DFT results

Mg1 O2 Zn1 in Pna2$_1$, No. 33, temperature: 300, grain: 20 by Boltzmann equation in PET-MAD, on a structure that the potential relaxed and DFT didn't -> relative coherence contribution to the lattice thermal conductivity at 300 K (BTE, machine-learned potential) 1.08 %, 4-phonon scattering normalised by total scattering for heat-transporting modes at 300 K (phonon Boltzmann equation, MLFF) 5.7 %, phonon mean free path at 50% cumulative lattice thermal conductivity at 300 K (BTE, machine-learning potential) 128.9 nm, lattice thermal conductivity along the a axis at 300 K from the Boltzmann transport equation with a machine learning interatomic potential 24.37 W/m-K, κ$_{ph}$,b (300 K, MLIP + BTE) 22.42 W/m-K, c-axis κ$_{lat}$ at 300 K from Boltzmann transport with a machine-learned force field 27.77 W/m-K
(NO)(BF$_4$) (nitrosonium tetrafluoroborate) in Pnma, No. 62, (2 0 1)-oriented surface by r2SCAN+rVV10 -> E$_{surf}$ 0.3 J/m2
Hf4Te3Se5 in Pm by DFT-r2SCAN -> mass density 7.08 g/cm3, energy above the lowest-energy combination of other phases 5 meV atom⁻¹
O20 Sb1 V7 in P1, No. 1 by derived from perturbation theory for the dielectric response (r2SCAN) -> largest principal refractive index 2.51, maximum principal value of the vanadium Born effective charge tensor 10.59 e
NaVO3 in R-3 by DD-r2SCANH -> calculated band gap 4.9 eV [lab value: NaVO3 (C2/c): band gap = 3.1 eV (powder, 295 K, diffuse reflectance)]
AgAu2NbTe4 in P-42m, temperature: 900, bands: hse06, carriers: electrons, doping: 19 by strained cells' stresses (r2SCAN+rVV10) -> longitudinal elastic stiffness given to AMSET 51 GPa
Li1 N9 Sc5 Zr3 in Fmm2, No. 42 by DFT-r2SCAN -> ρ$_{ph}$(300 K) along the best-conducting direction (r2SCAN, SOC-corrected where applicable) 16.77 micro-ohm cm
Cs1 Cu1 O1 in I4/mmm, No. 139, temperature: 300 by Boltzmann equation in r2SCAN+U -> κ$_l$,avg at T = 300 K from r²SCAN+U 1.24 W/m-K, lowest directional κ$_L$ at 300 K (r2SCAN+U, phonon BTE) 1.20 W/m-K, κ$_{lat}$ anisotropy ratio (max/min) at 300 K from BTE calculations using r2SCAN with a Hubbard U correction 1.10, mean fractional linewidth ⟨Γ/ω⟩ at T = 300 K from the r2SCAN+U phonon Boltzmann equation 4.30 %, relative contribution of phonon coherences to the lattice thermal conductivity at 300 K (BTE, r2SCAN+U) 11.88 %